Simulation summary

Crystal, Symmetry, Case, Functional, Result, lab value
body-centered tetragonal elemental tin, "I4/mmm, no. 139", (110) in-plane biaxial strain of -1.2%, r2SCAN, lattice parameter a 3.534 Å; lattice parameter c 4.325 Å; ρ 7.300 g/cm^3; average distance from each atom to its closest neighbor 3.280 Å; shortest Sn–neighbor distance in the first coordination shell 3.280 Å; maximum distance from Sn to its first-shell neighbors 3.534 Å, "unstrained Sn (I4/mmm): a = 3.182, c = 5.831 Å (diffraction); unstrained Sn (white tin (β, body-centred tetragonal), I41/amd): density 7.3 g/cm³"
K2VBiO6, P4/mmm, at 4 GPa, PBEsol, lattice parameter a 3.988 Å; lattice parameter c 7.903 Å; ρ 5.736 g/cm^3; average distance from each atom to its closest neighbor 2.081 Å; average distance from the V site to its 6 nearest neighbors 1.931 Å, -
InSc₅N₆, "Cmmm, no. 65", (001) in-plane biaxial strain of -3%, PBEsol, lattice parameter a 4.362 Å; b-axis lattice constant 13.11 Å; lattice parameter c 4.584 Å; ρ 5.370 g/cm^3; average distance from each atom to its closest neighbor 2.156 Å; shortest Sc–neighbor distance in the first coordination shell 2.116 Å, -
D022 niobium trialuminide, "I4/mmm, no. 139", -, PBE, lattice parameter a 3.850 Å; lattice parameter c 8.631 Å; ρ 4.513 g/cm^3; average distance from each atom to its closest neighbor 2.722 Å, "a = 3.845, c = 8.601 Å (diffraction); NbAl3 (DO22, I4/mmm): density 4.5 g/cm³ (approximate)"
SnZrHf₂O₈, "Cmmm, no. 65", under 6 GPa pressure, PBE, lattice parameter a 6.789 Å; b-axis lattice constant 6.821 Å; lattice parameter c 6.442 Å; ρ 7.737 g/cm^3; average distance from each atom to its closest neighbor 2.073 Å; shortest Zr–neighbor distance in the first coordination shell 2.085 Å, -
Ga₂S₂Te, "I4₁md, no. 109", (001) in-plane biaxial strain of -2.4%, PBEsol, lattice parameter a 6.908 Å; lattice parameter c 10.29 Å; ρ 4.480 g/cm^3; average distance from each atom to its closest neighbor 2.357 Å; shortest Ga–neighbor distance in the first coordination shell 2.309 Å; maximum distance from Ga to its first-shell neighbors 2.548 Å, -
Ti₅SiN₈, "R3̄m, no. 166", under 10 GPa pressure, PBEsol, lattice parameter a 5.864 Å; lattice parameter c 14.03 Å; ρ 4.524 g/cm^3; average distance from each atom to its closest neighbor 1.915 Å; average distance from the Ti site to the atoms in its nearest-neighbour shell 1.983 Å, -
ordered Ta₀.₅Nb₀.₅P, "C2, no. 5", (010) in-plane biaxial strain of -0.5%, PBE, lattice parameter a 4.704 Å; b-axis lattice constant 11.46 Å; lattice parameter c 7.433 Å; ρ 8.794 g/cm^3; average distance from each atom to its closest neighbor 2.534 Å; shortest Nb–neighbor distance in the first coordination shell 2.533 Å, -